DFT results

With r2SCAN+rVV10, we obtain for trirutile ZnSb2O6 a calculated least direct gap of 1.72 eV. Experimentally, it has an optical gap of 3.38 eV (the weak onset of a forbidden direct transition, at an unstated temperature, from a Tauc plot, on a single crystal).